First-principles data

Q: What does LDA+SOC give for HgTe (P3221)?
A: The volume per atom is 28.4 Å^3/atom.
Measurements on HgTe (F-43m) find a volume of 34.01 Å³/atom (diffraction).

Task: estimate the DFT-PBE result for Cs3BiSbCl9 (P3m1).
Answer: volume per atom 36.5 Å^3/atom

Q: What does r2SCAN+rVV10 give for the lead oxide PbO (Pmn21)?
A: The volume per atom is 18.7 Å^3/atom.
When PbO (P4/nmm) is measured, the volume is 19.65 Å³/atom (30 K, diffraction).

Q: What does vdW-DF2 give for Ni3Pb2S2 (R-3m) (-1% biaxial strain in the (0001) plane)?
A: The volume per atom is 20.3 Å^3/atom.
As measured, unstrained Ni3Pb2S2 (R-3m) has a volume of 17.51 Å³/atom (diffraction).